First-principles data

In experiments on BiO(IO3) (Pca21), a = 5.658, b = 11.039, c = 5.748 Å (296 K, diffraction, on the paper's own axes).
Q: What does optB88-vdW give for BiO(IO3) (Pca21)?
A: The unit-cell edge length a is 5.673 Å, the b-axis length is 11.106 Å and the cell length c is 5.750 Å.

Experimentally, CaPtO3 (Cmcm) has a = 3.126, b = 9.92, c = 7.351 Å (diffraction, on the paper's own axes).
Task: estimate the PBE0 result for CaPtO3 (Cmcm).
Answer: unit-cell edge length a 3.119 Å, b-axis length 9.947 Å and cell length c 7.313 Å

Experiment gives GdPt2 (Fd-3m) a = 7.637 Å (MgCu2 type).
Q: What does r²SCAN0 give for cubic Laves phase GdPt2?
A: The unit-cell edge length a is 7.650 Å.

In experiments on KBiSe2 (R-3m), a = 4.264, c = 23.029 Å (298 K, synchrotron powder diffraction).
Task: estimate the vdW-DF-cx result for KBiSe2 (No. 166).
Answer: unit-cell edge length a 4.248 Å and cell length c 22.964 Å

Task: estimate the PBE+D3 result for ZrPt (Cmcm).
Answer: unit-cell edge length a 3.385 Å, b-axis length 10.318 Å and cell length c 4.292 Å

When Ca3Al2Si3O12 (Ia-3d) is measured, a = 11.851 Å (garnet, 298 K, X-ray diffraction).
Q: What does rVV10 give for grossular (Ca3Al2Si3O12)?
A: The unit-cell edge length a is 11.960 Å.

Experiment gives LiLuF4 (I41/a) a = 5.123, c = 10.52 Å (single crystal).
Task: estimate the PBE result for scheelite-type lithium lutetium fluoride.
Answer: unit-cell edge length a 5.189 Å and cell length c 10.652 Å

When SrB6 (Pm-3m) is measured, a = 4.199 Å (cubic).
Task: estimate the revTPSS result for strontium hexaboride (No. 221).
Answer: unit-cell edge length a 4.178 Å